DFT results

We ran r2SCAN on Nb₂IrAl₃ (space group P6₃/mmc, #194) and found that its resistivity from phonons at 300 K (in the basal plane) is 63.93 μΩ cm, its resistivity from phonons at 300 K (along c) is 31.24 μΩ cm, its electron-phonon coupling constant λ is 0.383 and its electrons' mean free path at 300 K is 4.698 nm.

When TaTiGe (space group P-62m) is calculated with PBEsol (remark: doubtful), the resistivity from phonons at 300 K (in the basal plane) is 111.1 μΩ cm, the resistivity from phonons at 300 K (along c) is 153.7 μΩ cm, the electron-phonon coupling constant λ is 0.406 and the electrons' mean free path at 300 K is 2.579 nm.

In the lab, RuB2 (orthorhombic layered, puckered boron honeycomb, Pmmn) shows a resistivity of 22.5 μΩ cm (315 K, electrical transport). When ReB2-type RuB₂ is calculated with PBEsol, the resistivity from phonons at 300 K (in the basal plane) is 91.64 μΩ cm, the resistivity from phonons at 300 K (along c) is 15.45 μΩ cm and the electrons' mean free path at 300 K is 6.183 nm.

We ran r2SCAN on ZrIr₂In (space group I4/mmm, #139) and found that its resistivity from phonons at 300 K (in the basal plane) is 40.01 μΩ cm, its resistivity from phonons at 300 K (along c) is 3.474 μΩ cm, its electron-phonon coupling constant λ is 0.189 and its electrons' mean free path at 300 K is 19.33 nm.

When Mo₂AlC MAX phase is calculated with PBEsol, the resistivity from phonons at 300 K (in the basal plane) is 11.54 μΩ cm, the resistivity from phonons at 300 K (along c) is 31.78 μΩ cm, the electron-phonon coupling constant λ is 0.339 and the electrons' mean free path at 300 K is 7.883 nm.

We ran PBEsol on Ca₂Sb (space group P4/nmm, #129) (using the Y₂Sb cell parameters) (remark: doubtful) and found that its resistivity from phonons at 300 K (in the basal plane) is 164.0 μΩ cm, its resistivity from phonons at 300 K (along c) is 301.5 μΩ cm, its electron-phonon coupling constant λ is 0.780 and its electrons' mean free path at 300 K is 1.601 nm.

Experiment gives unstrained In (I4/mmm) a resistivity of 8.33 μΩ cm (in the basal plane, 298 K), a resistivity of 7.94 μΩ cm (along c, 298 K) and an electron–phonon coupling constant of 0.805 (tunnelling). We ran PBEsol on face-centered tetragonal In (under uniaxial strain of +2% in the [001] direction) and found that its resistivity from phonons at 300 K (in the basal plane) is 7.269 μΩ cm, its resistivity from phonons at 300 K (along c) is 7.229 μΩ cm, its electron-phonon coupling constant λ is 0.829 and its electrons' mean free path at 300 K is 10.50 nm.

We ran PBEsol on Y2HfAs3 (space group P-3m1) (on the lattice of Y2HfP3) and found that its resistivity from phonons at 300 K (in the basal plane) is 17.25 μΩ cm, its resistivity from phonons at 300 K (along c) is 26.09 μΩ cm, its electron-phonon coupling constant λ is 0.242 and its electrons' mean free path at 300 K is 11.16 nm.

When HfNbMo3 (space group R3m) (on the lattice of TaNbMo3) is calculated with PBEsol, the resistivity from phonons at 300 K (in the basal plane) is 8.669 μΩ cm, the resistivity from phonons at 300 K (along c) is 10.83 μΩ cm, the electron-phonon coupling constant λ is 0.342 and the electrons' mean free path at 300 K is 9.660 nm.

We ran r2SCAN on La2Ag3NiAl2 (space group P3m1) (on the lattice of La2Pd3NiAl2) and found that its resistivity from phonons at 300 K (in the basal plane) is 32.10 μΩ cm, its resistivity from phonons at 300 K (along c) is 137.8 μΩ cm, its electron-phonon coupling constant λ is 0.683 and its electrons' mean free path at 300 K is 3.923 nm.

We ran r2SCAN on Ti₃TaZn₂ (space group P3̄m1, #164) (using the Ti₃TaSn₂ cell parameters) (remark: doubtful) and found that its resistivity from phonons at 300 K (in the basal plane) is 258.2 μΩ cm, its resistivity from phonons at 300 K (along c) is 183.0 μΩ cm, its electron-phonon coupling constant λ is 1.297 and its electrons' mean free path at 300 K is 0.746 nm.

We ran r2SCAN on BaPd₃Au₂ (space group P6/mmm, #191) and found that its resistivity from phonons at 300 K (in the basal plane) is 31.11 μΩ cm, its resistivity from phonons at 300 K (along c) is 9.203 μΩ cm and its electrons' mean free path at 300 K is 16.03 nm.

Experiment gives unstrained Cu0.4Zn0.6 (alloy, γ, I-43m) a resistivity of 12 μΩ cm (298 K, approximate, read from composition curve). When Cu2Zn3 (space group P-3m1) (on the lattice of Cu2Al3) is calculated with r2SCAN, the resistivity from phonons at 300 K (in the basal plane) is 9.499 μΩ cm, the resistivity from phonons at 300 K (along c) is 10.54 μΩ cm, the electron-phonon coupling constant λ is 0.628 and the electrons' mean free path at 300 K is 8.711 nm.

As measured, Cu3Si (phase not stated) has a resistivity of 53 μΩ cm (film, 293 K). We ran PBEsol on Cu₃Si (space group I4/mmm, #139) and found that its resistivity from phonons at 300 K (in the basal plane) is 5.330 μΩ cm, its resistivity from phonons at 300 K (along c) is 7.228 μΩ cm, its electron-phonon coupling constant λ is 0.236 and its electrons' mean free path at 300 K is 16.93 nm.

When Y₃NiAl₃Ge₂ (space group P6̄2m, #189) is calculated with PBEsol, the resistivity from phonons at 300 K (in the basal plane) is 36.82 μΩ cm, the resistivity from phonons at 300 K (along c) is 53.51 μΩ cm, the electron-phonon coupling constant λ is 0.335 and the electrons' mean free path at 300 K is 6.167 nm.

We ran PBEsol on Y₃GeS₂ (space group P3̄m1, #164) and found that its resistivity from phonons at 300 K (in the basal plane) is 39.27 μΩ cm, its resistivity from phonons at 300 K (along c) is 37.24 μΩ cm, its electron-phonon coupling constant λ is 0.416 and its electrons' mean free path at 300 K is 5.612 nm.